DFT results

PBEsol run on orthorhombic InBr (Cmcm, no. 63) finished: V/N = 30.3 Å³ per atom [experimental value: volume = 32.67 Å³/atom (diffraction)]
PBEsol run on tetragonal Fe8Al (I4/mmm, no. 139) finished: magnetization M = 1.72 μB/atom
MS2 run on orthorhombic Mo2Al3 (Fdd2, no. 43) finished: electronic DOS in a window of about ±0.2 eV centered on the Fermi energy = 0.635 states/eV per atom
SevenNet-l3i5 (machine-learned potential) run on monoclinic ordered SrSb0.5As2.5 (Cm, no. 8) finished: shear sound speed (polycrystalline) = 1.375 km/s, Debye characteristic temperature from elastic data = 152.3 K
PBEsol run on orthorhombic CsCaCuSe2 (Cmme, no. 67) finished: calculated band gap = 2.06 eV
LDA run on hexagonal SrPdAs (P6_3/mmc, no. 194) (remark: without LO-TO splitting) finished: top zone-centre optical mode = 236 cm^-1
LDA run on tetragonal ordered Sn0.3Si0.7 (I-4m2, no. 119), (001) in-plane biaxial strain of -1% finished: V/N = 23.1 Å³ per atom
CHGNet 0.3.0 (machine-learned potential) run on monoclinic AlSbO4 (P2/c, no. 13) finished: V/N = 10.3 Å³ per atom